- rhombohedral ZnNiCl<sub>6</sub> (R-3): PBEsol cell volume per atom 19.6 Å^3/atom
- Zr2MoGe2Si4 (C222): PET-OMat-S (machine-learned potential) cell volume per atom 16.2 Å^3/atom
- monoclinic Au<sub>3</sub>AlO<sub>6</sub> (C2/m), ε_[010] = +0.5%, uniaxial: r²SCAN (remark: doubtful: two programs disagree under PBEsol) cell volume per atom 12.3 Å^3/atom
- hexagonal Bi<sub>2</sub>CoZr<sub>3</sub>Hf<sub>3</sub> (P-62m), +0.5% biaxial strain parallel to (0001): r²SCAN cell volume per atom 21.7 Å^3/atom
- tetragonal CdGa<sub>2</sub>ZnBa (I-4m2): r²SCAN cell volume per atom 23.6 Å^3/atom
- trigonal Al<sub>2</sub>TiBa<sub>3</sub>O<sub>9</sub> (P-3m1): PBEsol cell volume per atom 12.1 Å^3/atom
- 4H-elemental silver, ε_[0001] = -3%, uniaxial: SCC-DFTB (tight binding) cell volume per atom 19.2 Å^3/atom [measured: unstrained Ag (P63/mmc): volume 18.04 Å³/atom (diffraction)]
- tetragonal Ru<sub>3</sub>TiNbV (P4mm): PBEsol cell volume per atom 14.2 Å^3/atom
- tetragonal AgSc<sub>3</sub>CdMg (I4/mmm): HSE06 cell volume per atom 21.7 Å^3/atom
- tetragonal Sc<sub>3</sub>Cu<sub>3</sub>SiSe<sub>8</sub> (P-4): r²SCAN cell volume per atom 24.7 Å^3/atom
- rhombohedral Ru<sub>3</sub>Pt<sub>5</sub>Co<sub>2</sub>Si<sub>5</sub> (R3m): PET-OMat-S (machine-learned potential) cell volume per atom 15.7 Å^3/atom
- tetragonal Ni<sub>2</sub>Nb<sub>5</sub> (I4/mmm), 8 GPa: PBEsol cell volume per atom 15.0 Å^3/atom
- rhombohedral Sn<sub>2</sub>NiCoIn<sub>2</sub> (R3m): LDA cell volume per atom 18.6 Å^3/atom
- Ba2ScBiHf2O9 (Cmmm): PBEsol cell volume per atom 13.9 Å^3/atom
- monoclinic C<sub>5</sub>H<sub>5</sub>ClIN (P2<sub>1</sub>/m): r2SCAN+D3(BJ) cell volume per atom 14.0 Å^3/atom [measured: volume 14.63 Å³/atom (295 K, diffraction)]
- tetragonal disodium oxide (P4<sub>2</sub>/mnm): SevenNet-l3i5 (machine-learned potential) cell volume per atom 17.1 Å^3/atom [measured: Na2O (Fm-3m): volume 14.25 Å³/atom (diffraction)]
- triclinic Sc<sub>4</sub>AsTeSe<sub>3</sub> (P-1), P-1 atomic arrangement with 44% mixed pairs: PET-OMAD-S (machine-learned potential) cell volume per atom 22.6 Å^3/atom
- Pd3In (Pm-3m), +3.6% biaxial strain in the (110) plane: PBEsol cell volume per atom 16.3 Å^3/atom
- hexagonal chromium heminitride: PBEsol cell volume per atom 9.4 Å^3/atom [measured: volume 9.97 Å³/atom (diffraction)]
- TaCo3 (Pmmn): PBEsol cell volume per atom 11.7 Å^3/atom [measured: TaCo3 (Pm-3m): volume 12.36 Å³/atom (diffraction)]
- rhombohedral InLi<sub>2</sub>CuF<sub>6</sub> (R3): SevenNet-0 (machine-learned potential) cell volume per atom 11.9 Å^3/atom
- trigonal InPbCsCl<sub>6</sub> (P312), -1.5% biaxial strain parallel to (0001): MACE-MPA-0 (machine-learned potential) cell volume per atom 39.2 Å^3/atom
- Au9InSn2 (P-6m2), -1.5% biaxial strain in the (0001) plane: r²SCAN cell volume per atom 20.6 Å^3/atom
- tetragonal Ni<sub>2</sub>ZrSi<sub>5</sub> (I4/mmm): PBEsol cell volume per atom 13.5 Å^3/atom
- trigonal HfSc<sub>2</sub>Ba<sub>3</sub>O<sub>9</sub> (P-3m1), +0.5% biaxial strain parallel to (0001): vdW-DF-cx cell volume per atom 14.5 Å^3/atom
- Ag2Sb2SeS5 (Cm), at 3 GPa: r²SCAN cell volume per atom 23.2 Å^3/atom
- Hf4MoSi3 (I4/mcm), -0.8% biaxial strain in the (110) plane: PBEsol cell volume per atom 16.8 Å^3/atom
- monoclinic Al<sub>3</sub>Cu<sub>2</sub>CoZrScLi (Pm): HSE06 cell volume per atom 15.8 Å^3/atom
- monoclinic Al<sub>3</sub>B<sub>3</sub>N<sub>5</sub>P (Cm): LDA cell volume per atom 11.6 Å^3/atom
- orthorhombic SnPb<sub>3</sub>S<sub>4</sub> (Pmn2<sub>1</sub>): r²SCAN cell volume per atom 26.7 Å^3/atom
- monoclinic In<sub>3</sub>YLa<sub>2</sub>S<sub>6</sub> (C2/m), +2.25% biaxial strain parallel to (010): PBEsol cell volume per atom 27.3 Å^3/atom
- triclinic C<sub>20</sub>H<sub>17</sub>N<sub>3</sub>O<sub>3</sub> (P1), 1.5 GPa: r2SCAN+D3(BJ) cell volume per atom 8.6 Å^3/atom [measured: C20H17N3O3 (P1) at ambient pressure: volume 10.45 Å³/atom (293 K, diffraction)]